Nb₅MoCo₄ (P4/mmm), -1.5% biaxial strain in the (001) plane, other dimensions held
functional: GGA-PBEsol
DOS near EF (about ±0.2 eV): 1.127 states/eV per atom
E_strain: 11.97 meV per atom
direction-averaged in-plane stress σip (positive for tension): -8.463 GPa

Hf₃S₄SeTe (P3m1)
functional: r2SCAN+D3(BJ)
formation energy per atom: -1.7 eV atom⁻¹

Ba₂MnZnO₂SeS (P3m1)
functional: HSE
formation energy per atom: -2.0 eV atom⁻¹

RhAu₈ (I4/mmm)
functional: DFT-LDA
DOS near EF (about ±0.2 eV): 0.522 states/eV per atom

CaH₂ (P4₂/mnm)
functional: r2SCAN+D3(BJ)
median optical excitation energy: 7.098 eV
ΔE relative to P63/mmc: 86.57 meV per atom

MoO3 (P6/mmm)
functional: GGA-PBEsol
V/N: 11 Å^3/atom
observed: MoO3 (Pnma): volume 12.68 Å³/atom (diffraction)

LaH2I (R-3m)
functional: PBEsol+D3(BJ)
elastic stiffness c13: 13.02 GPa
elastic stiffness c33: 61.31 GPa
elastic stiffness c44: 16.30 GPa
νH: 0.234

Nb₂Co₂GaAs (I4̄2d)
functional: HSE
calculated lowest direct band-gap energy E_dir: 1.130 eV

C₈H₂Br₄O₄ (C2/m)
functional: SevenNet-0+D3(BJ) (machine-learned potential)
V/N: 17 Å^3/atom
observed: volume 16.09 Å³/atom (293 K, diffraction)

NbTiW₄CN₅ (Pm)
functional: HSEsol
calculated band gap: 0.0 eV

PbTiAs₂O₈ (C2/m)
functional: HSE
a-axis length: 8.366 Å
lattice parameter b: 5.466 Å
c-axis length: 7.500 Å
density: 5.163 g/cm³
average nearest-neighbor distance: 1.773 Å
angle between the a and c axes of the conventional cell: 92.17 degrees

TiSiO₄ (Cmmm)
functional: GGA-PBEsol
V/N: 9 Å^3/atom